monoclinic Ta₂Nb₃C₅ [#12] by PET-OMat-S (machine-learned potential) => heat of formation -0.6 eV per atom
monoclinic Sn₂Ge₃SSe₄ [#8], -1% biaxial strain in the (001) plane by DFT (PBEsol) => strain energy 1.948 meV per atom, mean in-plane normal stress in the tension-positive convention -1.285 GPa
hcp Re [P63/mmc] by DFT (PBEsol) (remark: doubtful) => mean carrier speed at the Fermi energy 5.126 10⁵ m/s
PdTe2 [P-3m1], +3.6% biaxial strain in the (0001) plane by DFT (PBEsol) (remark: without LO-TO splitting) => maximum zone-center phonon frequency (no LO-TO splitting) 168 1/cm
AuCu3-type lanthanum tristannide by DFT (PBEsol) => volume per atom 27 Å^3/atom [experiment: volume = 27.17 Å³/atom (diffraction)]
rhombohedral Zr₂Fe₂AsI [#160] by MACE-MPA-0 (machine-learned potential) => C44 63.66 GPa
ε-triiron nitride by DFT (PBE) => calculated energy gap 0.0 eV
gallium arsenide (GaAs), on the lattice of GaP by PBE0 => calculated energy gap 2.6 eV [experiment: unstrained GaAs (zincblende, F-43m): band gap = 1.42 eV (297 K, earlier measurement quoted from literature)]
orthorhombic TaGaB₄ [#47] by r²SCAN+SOC => calculated energy gap 0.0 eV
trigonal TaTiS₃Te [#156], on the lattice of TaMoS3Te by PBE+D3(BJ) => ⟨d_NN⟩ 2.495 angstrom, average distance from the Ti site to its 6 nearest neighbors 2.407 angstrom
monoclinic Fe₃Co₈Pd [#10] by EAM (force field) (remark: without LO-TO splitting) => maximum zone-center phonon frequency (no LO-TO splitting) 296 1/cm
SnO, sheet by GLLB-SC (remark: doubtful) => directionally averaged hole effective mass (harmonic mean) 1.309 m_e
tetragonal MnFe₂CoNi₈ [#99] by DFT-LDA => net magnetic moment μ 1.2 μB per atom
SmNiFeSn2 [I-4m2] by DFT (PBEsol) => heat of formation -0.3 eV per atom
CoPtCu6 [P-6m2] by DFT (PBE) => DOS near E_F (about ±0.2 eV) 0.869 states/eV per atom, spin polarisation near the Fermi level -62.64 %, largest local spin magnetic moment μ_spin 1.645 μB
trigonal In₄PAs₂Sb [#156], P3m1 order with 20% unlike pairs by DFT (PBEsol) => volume per atom 29 Å^3/atom